- MgGeO<sub>3</sub> ilmenite, uniaxial [0001] strain of +1%, laterally clamped: HSE calculated lowest direct bandgap 5.982 eV; vs measured: unstrained MgGeO3 (Pbca): optical gap = 5.68 eV (polycrystal, 295 K, diffuse reflectance)
- cubic Ag<sub>3</sub>PS<sub>4</sub> (space group P-43m), ε<sub>biax</sub> = +0.5% in the (111) plane: r²SCAN (remark: without LO-TO splitting) ω<sub>max</sub>(Γ) 478 cm⁻¹
- tetragonal Si<sub>4</sub>C<sub>3</sub>Ge (space group I-42m), at 2.5 gigapascals: PET-OMAD-S (machine-learned potential) cell volume per atom 12.3 Å³ per atom
- YGa2AlN4 (space group Pmm2): GGA-PBEsol B<sub>0</sub> 157 GPa